Computed values

LiBGeO4 [I-4], +2.4% biaxial strain in the (001) plane, other dimensions held by HSE06@PBE => calculated electronic band gap 6.48 eV
KFeTe2 [C2/c] by HSE => calculated minimum vertical band gap 1.374 eV, max. atomic spin moment ms 3.543 Bohr magnetons
TlTaS3 [Pnma], +1.5% uniaxial strain along [100] by GGA-PBEsol => calculated minimum vertical band gap 0.278 eV [observed: unstrained TlTaS3 (Pnma): optical gap 0.78 eV (at an unstated temperature)]
TiVO4 [Pnc2] by GGA-PBEsol => longest V–neighbour distance in the first coordination sphere 2.008 Å
delta-titanium nitride by GGA-PBE => density of states within about 0.2 eV of the Fermi energy 0.406 states/eV per atom, average Fermi velocity 7.273 10⁵ m/s
trigonal ordered InAs₀.₅Sb₀.₅ [P3m1], +3% equibiaxial strain in (0001), other strain components zero by SevenNet-l3i5 (machine-learned potential) (remark: without LO-TO splitting) => highest Γ-point phonon frequency 191 cm⁻¹
hexagonal HfSiC₂ [P6₃mc] by GGA-PBEsol => electron effective mass m* 0.31 m_e
orthorhombic Sc₂ZrAs₂S₂ [Pmmm] by GGA-PBEsol => formation energy -1.38 eV atom⁻¹